DFT results

- Ga2Te5 in I4/m, -1.2% uniaxial strain along [001]: hybrid DFT (HSE06) theoretical smallest direct gap 1.727 eV [expt.: Ga2Te5 (I4/m): smallest direct gap 1.36 eV (film, optical absorption corrected for scattering)]
- Sb$_{2}$O$_{5}$ in Fdd2, +1% biaxial strain in the (001) plane: CAM-B3LYP+SOC theoretical smallest direct gap 5.657 eV
- Ba$_{2}$PI in R-3m: hybrid DFT (HSE06) theoretical smallest direct gap 1.891 eV
- PtCl3I in C2/m, no. 12, +1.2% biaxial strain in the (001) plane: HSE06+D3(BJ) theoretical smallest direct gap 1.303 eV
- chalcopyrite ZnSnP$_{2}$, +2% biaxial strain in the (001) plane, other dimensions held: DFT-LDA theoretical smallest direct gap 0.452 eV [expt.: unstrained ZnSnP2 (I-42d): band gap 1.66 eV (298 K, direct)]
- SnSc4S7 in P-3m1: rVV10 theoretical smallest direct gap 1.573 eV
- CaPbTi2O6 in P4mm: DFT-LDA theoretical smallest direct gap 2.660 eV
- LaCuOS in Cmme: hybrid DFT (HSE06) theoretical smallest direct gap 2.476 eV [expt.: LaCuOS (tetragonal, P4/nmm): band gap 3.14 eV (direct)]
- ZnSiN$_{2}$ in I-42d, +2.4% biaxial strain in the (001) plane, other dimensions held: rSCAN theoretical smallest direct gap 3.600 eV
- half-Heusler NbRhSn: N12-SX theoretical smallest direct gap 1.808 eV
- MgZn$_{3}$O$_{4}$ in P3m1, +2.25% uniaxial strain along [0001]: hybrid DFT (HSE06) theoretical smallest direct gap 2.855 eV [expt.: Mg0.25Zn0.75O (alloy, wurtzite, P63mc): band gap 3.8 eV (film, 300 K, optical absorption)]
- Fr2Ga2P2O in C2/m: r2SCANh theoretical smallest direct gap 1.978 eV